DFT results

Formula & Symmetry & Functional & Average volume per atom [Å³/atom] & measured \\
\hline
Cu$_{8}$Sn$_{2}$S$_{9}$ & P1 & r²SCAN & 18.7 & - \\
Cs$_{2}$TiO$_{3}$ & Cmcm & r2SCAN+rVV10 & 22.9 & - \\
Gd$_{3}$Sc$_{3}$IrPd$_{2}$ & P$\bar{6}$2m & r²SCAN & 22.9 & - \\
K$_{3}$FeO$_{4}$ & Fmm2 & r2SCAN+U & 17.1 & K3FeO4 (Pnma): volume = 17.15 Å³/atom (diffraction) \\
KBaScGe2O7 & Cc & GGA-PBEsol & 14.2 & - \\
Hf2Pb & I4/mmm & r2SCAN+rVV10 & 22.1 & - \\
GaTeI & Pnnm & r2SCAN+rVV10 & 34.7 & - \\
TlBaOBr & C2/m & rev-vdW-DF2 & 31.3 & - \\
NaVN$_{2}$ & Cmce & r²SCAN & 14.5 & - \\
LiHf2Os3Si3 & Amm2 & r²SCAN & 14.8 & - \\
CrB-type YbSi & - & r2SCAN+rVV10 & 21.5 & - \\
Ba3In2O5Cl2 & I4/mmm & r²SCAN & 18.9 & volume = 18.64 Å³/atom (diffraction) \\
ThSb & Fm-3m & r²SCAN & 32.4 & volume = 31.52 Å³/atom (diffraction) \\
YCBr & C2/m & r2SCAN+rVV10 & 21.4 & - \\
PaPt & Pm$\bar{3}$m & GGA-PBE & 21.6 & - \\
CdZnTe$_{2}$ & I$\bar{4}$2d & r²SCAN & 31.7 & - \\